First-principles data

TlLuOS [P-3m1] by r2SCAN+rVV10 → formation energy -2.3 eV per atom
Ga₃Se₂S [P3m1] by HSE → calculated band gap 2.2 eV
TaNbTe4 [P-3m1] by r2SCAN+D4 → density 7.85 g/cm³, energy above competing phases 34 meV/atom
CsLuHf₂O₆ [Immm] by r2SCAN+rVV10 → density 7.31 g/cm³, cohesive energy 7.10 eV/atom
Ba₆V₂W₂O₁₇ [R3m] by HSE → calculated least direct gap 3.61 eV
Ag₂NiO₂ [C2/m] by r2SCAN+rVV10 → density 8.65 g/cm³, energy above competing phases 25 meV/atom, cohesive energy 4.04 eV/atom, states at Fermi level 0.32 per eV per atom
rutile-type FeF₂, start: HSE06 by G0W0 from HSE06 → band gap by G0W0 from HSE06 5.45 eV, least direct gap within one spin by G0W0 from HSE06 5.69 eV, splitting of the conduction edge between the spins by G0W0 from HSE06 0.00 eV, splitting of the valence edge between the spins by G0W0 from HSE06 0.00 eV
MnZnSi₂As₄ [I-4] by r²SCAN → lead of parallel spins over the best other order -14 meV per magnetic atom
CoF₄ [Cmce] by r²SCAN → volume 12 Å³ per atom
YOCl [R-3m] by HSE06+D3 → calculated least direct gap 6.32 eV, density 4.17 g/cm³, energy above competing phases 9 meV/atom
RbVS₂ [C2/c] by r2SCAN+rVV10 → formation energy -1.3 eV per atom
Sr(OH)F [Cm] by r2SCAN+rVV10 → calculated least direct gap 5.32 eV
LaOI [P4/nmm] by HSE → calculated band gap 4.5 eV; vs expt.: band gap = 4.82 eV (powder, diffuse reflectance)
RbKPbO₃ [C2/c] by r²SCAN → formation energy -1.4 eV per atom
Li₅ScS₄ [R3m] by r²SCAN → density 2.02 g/cm³, energy above competing phases 60 meV/atom, cohesive energy 4.03 eV/atom
WSeS [Pnma] by r2SCAN+rVV10 → formation energy -0.8 eV per atom
Sr₃SnSe₄ [Cmc2₁] by r2SCAN+rVV10 → calculated band gap 1.0 eV
MgMnS₂ [Pbcn] by r²SCAN → magnetic moment 0.0 μB per atom
RbFeSe₂ [C2/c] by r2SCAN+rVV10 → formation energy -0.9 eV per atom
Cs4Rb2Se3 [P42/mnm] by GGA-PBE → formation energy -1.0 eV per atom
VWC₂ [P6₃/mmc] by r²SCAN → density 10.78 g/cm³, energy above competing phases 169 meV/atom, cohesive energy 7.19 eV/atom, states at Fermi level 0.21 per eV per atom
Mg₂NCl [R-3m] by r²SCAN → shear modulus 55 GPa, Young's modulus 136 GPa
Ca2GeSiN4 [Cm] by r2SCANh → volume 12 Å³ per atom
Rb2Li4Te3 [I4/mmm] by r²SCAN → bulk modulus 21 GPa